First-principles data

Crystal	Space group	experimental value	Theory	Computed band gap [eV]
PdOsAs2Se2	P21	-	HSE06	0.55
CsAu (cesium auride)	Pm-3m, No. 221	band gap = 2.5 eV	QSGW	2.75